First-principles data

Within optB88-vdW, the (001) surface of fcc Pd (film 11.6 angstroms in thickness) is found to have an electron work function of 5.4 eV. In experiments on Pd (Fm-3m), the work function is 5.1 eV (approximate value, as contact metal).

Within DFT-PBEsol, A15 V3Au [No. 223] is found to have a unit cell dimension a of 4.805 Å. Experiment gives it a = 4.88 Å (A15).

Within PBE+D3, a 2D sheet of Mg2ZnCl6 [No. 12] (2-layer stack) is found to have a CBM depth below vacuum of 3.2 eV.

The (110) surface of Zr5CN4 [No. 139] (film 6.9 angstroms in thickness) was studied in DFT-PBE, where its E_surf equals 1.4 J m-2.

Within DFT-PBE, the (010) surface of PtNiGeSi [P21/m] (5.4 Å film) is found to have a D(E) averaged from about 0.2 eV below to about 0.2 eV above EF of 0.570 states/eV per atom.

Within vdW-DF2, N substituting for Ge in Si4GeC3 [P-43m] (1 in 4) is found to have a D(E) averaged from about 0.4 eV below to about 0.4 eV above EF of 0.045 states/eV per atom.

orthorhombic WP was studied in DFT-PBEsol, where its unit cell dimension a equals 5.691 Å, its unit cell dimension b equals 3.226 Å, its c equals 6.220 Å, its mass density equals 12.50 g/cm3, its average distance from each atom to its closest neighbor equals 2.457 Å and its shortest interatomic distance equals 2.457 Å. As measured, WP (Pnma) has a = 5.732, b = 3.249, c = 6.225 Å (single crystal, 120 K, single-crystal XRD, on the paper's own axes) and a density of 12.4 g/cm³.

A neutral O vacancy (VO) (next to 1 Ti) in ordered PbHf0.5Ti0.5O3 [No. 99] (periodic cell with 40 atoms) was studied in DFT-PBEsol, where its average outward displacement of the defect's nearest neighbors equals 0.353 Å and its maximum atomic displacement in the host lattice equals 0.353 Å.

ordered Sb2S0.5SeTe1.5 [No. 8] was studied in PBE+D3(BJ), where its unit cell dimension a equals 19.43 Å, its unit cell dimension b equals 4.123 Å, its c equals 7.117 Å, its mass density equals 6.218 g/cm3, its average distance from each atom to its closest neighbor equals 2.878 Å and its lattice angle β of the conventional cell equals 97.02 °.

Ba2H3NO6 [No. 189] was studied in MACE-MPA-0 (machine-learned potential), where its volume equals 14 Å^3/atom. As measured, Ba2H3NO6 (P-62m) has a volume of 13.09 Å³/atom (150 K, diffraction).

Within DFT-PBE, the (11-20) surface of ferroelectric LiTaO3 (film 10.4 angstroms in thickness) is found to have a CBM depth below vacuum of 3.2 eV.

The (11-20) surface of Hg2SSe [P3m1] (6.5 Å film) was studied in HSEsol, where its CBM depth below vacuum equals 4.5 eV.

The (110) surface of MnFePdNi [Pmm2] (6.4 Å film) was studied in DFT (LDA), where its computed E_gap equals 0.0 eV.

Within DFT-PBE, a neutral O vacancy (VO) (site 2 of 4) in LaScSi2O7 [No. 5] (supercell size: 33 atoms, reference: pure elements) is found to have a defect formation energy of 5.7 eV.

Within DFT-PBEsol, the (100) surface of ZrO2 [No. 29] (film 10.5 angstroms in thickness) is found to have an average distance from each atom to its closest neighbor of 2.027 Å, a z_max − z_min of the slab's atomic positions of 9.787 Å and a shortest interatomic distance of 2.016 Å.

EuAl3Ga [No. 107] was studied in PET-OMat-S (machine-learned potential), where its E_f equals -0.4 eV per atom.

Within DFT (r2SCAN), a neutral O vacancy (VO) (site 8 of 11) in Ta2O5 [No. 8] (supercell size: 42 atoms, chemical potential limit: O-rich) is found to have a defect formation energy of 5.3 eV.

Within revPBE, the (100) surface of ordered Zr0.5Ti0.5O2 [No. 12] (film 10.1 angstroms in thickness) is found to have a computed E_gap of 2.0 eV. Experimentally, bulk Zr0.5Ti0.5O2 (alloy, Pbcn) has a band gap of 3.65 eV (diffuse reflectance at room temperature).

Within PBE+D3(BJ), a 2D sheet of Sb2STe2 [No. 160] (2-layer stack) (remark: doubtful) is found to have a CBM depth below vacuum of 3.9 eV.

Within RPBE, the (100) surface of C54 TiGe2 [Fddd] (5.1 Å film) is found to have a D(E) averaged from about 0.2 eV below to about 0.2 eV above EF of 0.489 states/eV per atom.

Within DFT (LDA), a sheet of Sb4Se3Te3 [Pm] (1 layer) (remark: doubtful) is found to have a CBM depth below vacuum of 4.5 eV.

The (100) surface of LiBeAs [No. 129] (film 3.7 angstroms in thickness) was studied in SCAN (remark: doubtful: it includes the strain energy of another functional's geometry), where its E_surf equals 0.6 J m-2.

Within DFT (r2SCAN), In replacing Mg (InMg) in ordered Mg0.5Zn0.5O [No. 156] ((0001)-oriented, in-plane biaxial strain of -1.5%, 1 of 9 sites doped) is found to have a computed largest energy gap near the Fermi level of 1.833 eV and a computed HOMO-LUMO gap of 0.000 eV. Experimentally, Mg0.5Zn0.5O (alloy, P63mc) has a band gap of 4.5 eV (film).

Within DFT-PBE, the (100) surface of PtNiSi2 [Pmn21] (7.0 Å film) is found to have an E_surf of 1.6 J m-2.